DFT results

compound & space group & system & theory & remark & result & measured \\
\hline
Zr3TiS8 & R-3m, rhombohedral & - & rev-vdW-DF2 & - & calculated VBM–CBM gap 0.53 eV & - \\
InGa4Al3N8 & Cm, monoclinic & neutral Al-site vacancy (site 2 of 3), 32-atom host supercell, chemical potentials taken from the elemental phases & r2SCAN+rVV10 & doubtful: it includes the strain energy of another functional's geometry & E_form 9.37 eV & - \\
MnPd2Au & P4/mmm & Mg substituting for Mn, 25% Mg & GGA-PBEsol & - & average DOS within approximately ±0.4 eV of the Fermi level 0.502 states/eV per atom; spin polarization around the Fermi energy 9.55 %; cell spin magnetic moment 12.87 Bohr magnetons; largest local magnetic moment (spin contribution) 3.979 Bohr magnetons & - \\
Sr2P2O7 & C2/m, monoclinic & (110) surface, film 11.4 angstroms in thickness & r2SCAN+D3(BJ)-ATM & - & E_surf 0.58 J m-2 & - \\
HfZr3NbN5 & I4mm, tetragonal & neutral Hf on the Zr site (site 3 of 3), supercell of 50 atoms & r²SCAN & doubtful: the cells may differ in a second way, such as a distortion that only some of them made, so their differences needn't come from the stated change & mean radial displacement of the defect's first coordination shell (positive outward) -0.040 angstrom; maximum displacement of a host atom from its unrelaxed position 0.227 angstrom & - \\
Tl2HfCl4I2 & C2/m, monoclinic & - & r²SCAN & - & shear modulus (VRH average) 5.01 GPa; isotropic Young's modulus in the Voigt–Reuss–Hill (VRH) scheme 13.37 GPa; maximum zone-centre phonon frequency ω_max of the modelled cell 316.1 1/cm; ν_VRH 0.335; isotropic aggregate VP 1.917 km s⁻¹; polycrystalline transverse sound velocity 0.954 km s⁻¹ & - \\
Ti5Ge2Sb & I4/mcm, tetragonal & neutral Sb on the Ge site, supercell of 32 atoms & v2-sregTM & - & average DOS within approximately ±0.4 eV of the Fermi level 0.937 states/eV per atom & - \\
Ta2Pd9Ni & P4/mmm, tetragonal & neutral Ni on the Ta site, 48-atom host supercell, chemical potentials taken from the elemental phases & SevenNet-l3i5 (machine-learned potential) & - & E_form 1.50 eV & - \\
LaPb & I41/amd, tetragonal & (001) surface, film 5.5 angstroms in thickness & GGA-PBEsol & - & E_surf 0.61 J m-2 & - \\
Ru2Co3NiAl6 & Pmmm, orthorhombic & neutral Ni on the Al site (next to 6 Al, 4 Co, 2 Ni and 2 Ru), 24-atom host supercell, chemical potentials taken from the elemental phases & MACE-MPA-0 (machine-learned potential) & - & E_form 1.76 eV & - \\
Ag8Al & I4/mmm, tetragonal & (001) surface, film 6.1 angstroms in thickness & HSE & doubtful: it includes the strain energy of another functional's geometry & E_surf 0.90 J m-2 & - \\
D022 TiAl3 & - & substitutional Mg impurity at the Ti site, dopant: Mg, 20% & GGA-PBEsol & - & average DOS within approximately ±0.4 eV of the Fermi level 0.401 states/eV per atom & - \\
MgLaPt4Al2 & R-3m, rhombohedral & substitutional Ga impurity at the Al site, 1 in every 8 substituted & r²SCAN & - & energy of substitution 0.68 eV & - \\
MgSiO3 ilmenite & - & substitutional C impurity at the O site, 1 in every 42 substituted & r2SCAN+D4 & doubtful: the cell isn't fully relaxed & energy of substitution 9.42 eV & - \\
Ba5Sr4Mg & P4/mmm, tetragonal & (101) surface, film 17.2 angstroms in thickness & BEEF-vdW & doubtful: it includes the strain energy of another functional's geometry & E_surf 0.43 J m-2 & - \\
hexagonal Mg3BN3 & - & substitutional Mo impurity at the Mg site (4-fold site), 1 in every 24 substituted & GGA-PBEsol & doubtful: differences from other cells or methods may come from unequal k-meshes, smearings or other settings & largest local magnetic moment (spin contribution) 0.749 Bohr magnetons & - \\
Mg2PN3 & Cmc21, orthorhombic & - & HSE & - & calculated largest spacing between adjacent energy levels near the Fermi level 5.094 eV; calculated ε(lowest unoccupied) − ε(highest occupied) 5.094 eV & band gap 5.3 eV (powder, N K-edge X-ray emission and absorption spectroscopy) \\
Tl2PtCl4Br2 & I4/mmm, tetragonal & substitutional Bi impurity at the Pt site, 1 in every 4 substituted & r²SCAN & - & energy of substitution -0.50 eV & - \\
CuInSn2 & P4/mmm & (110) surface, 11.3 Å film & HSEsol & - & vacuum work function 4.19 eV & - \\
MnRu2As & P4/mmm, tetragonal & neutral Mn on the Ru site, supercell of 32 atoms & GGA-PBEsol & - & average DOS within approximately ±0.4 eV of the Fermi level 0.618 states/eV per atom; spin polarization around the Fermi energy 50.66 %; cell spin magnetic moment 28.73 Bohr magnetons; largest local magnetic moment (spin contribution) 3.239 Bohr magnetons & - \\
Cu2HgSiSe2Te2 & Fmm2, orthorhombic & substitutional Sb impurity at the Hg site, 1 in every 4 substituted & HSE & - & calculated largest spacing between adjacent energy levels near the Fermi level 0.547 eV; calculated ε(lowest unoccupied) − ε(highest occupied) 0.000 eV & - \\
Ba3Si2GeO9 & R-3m & - & SevenNet-0 (machine-learned potential) & - & formation energy per atom -2.53 eV per atom & - \\
Ga6In2As7Sb & Cm, monoclinic & - & PET-OMAD-S (machine-learned potential) & - & shear modulus (VRH average) 30.87 GPa; isotropic Young's modulus in the Voigt–Reuss–Hill (VRH) scheme 78.52 GPa; maximum zone-centre phonon frequency ω_max of the modelled cell 247.9 1/cm; ν_VRH 0.272; calculated Vickers hardness (empirical relation) 4.662 GPa; isotropic aggregate VP 4.257 km s⁻¹ & - \\
La3FeAu & C2/m, monoclinic & (010) surface, film 3.8 angstroms in thickness & r2SCAN+rVV10 & - & average DOS within approximately ±0.2 eV of the Fermi level 0.780 states/eV per atom; spin polarization around the Fermi energy 0.62 %; largest local magnetic moment (spin contribution) 0.133 Bohr magnetons & - \\
HfSnO4 & P2/c, monoclinic & - & r2SCAN+D3(BJ) & - & V/N 12.0 Å^3/atom & - \\
TaV2Rh3Ni6 & C2/m, monoclinic & - & r²SCAN & - & formation energy per atom -0.32 eV per atom & - \\
CaTeMoO6 & P-421m, tetragonal & - & DD-r2SCANH & - & calculated VBM–CBM gap 5.07 eV & - \\
PdSe2 & Pa-3, cubic & - & GGA-PBEsol & - & V/N 19.4 Å^3/atom & PdSe2 (Pbca): volume 21.20 Å³/atom (diffraction) \\
MnFe2PdNi2 & P4/mmm & (110) surface, 3.7 Å film & HSE & - & average DOS within approximately ±0.2 eV of the Fermi level 0.282 states/eV per atom; largest local magnetic moment (spin contribution) 4.258 Bohr magnetons & - \\
Mn2RuSn & F-43m, cubic & (110) surface, film 6.4 angstroms in thickness & r²SCAN & - & magnetic moment 1.91 Bohr magnetons per atom & - \\
Ni3Al8 & C2/m, monoclinic & - & DFT-LDA & - & average DOS within approximately ±0.4 eV of the Fermi level 0.488 states/eV per atom & - \\
K4HClBr2 & P2/m, monoclinic & - & r²SCAN & - & calculated VBM–CBM gap 4.34 eV & - \\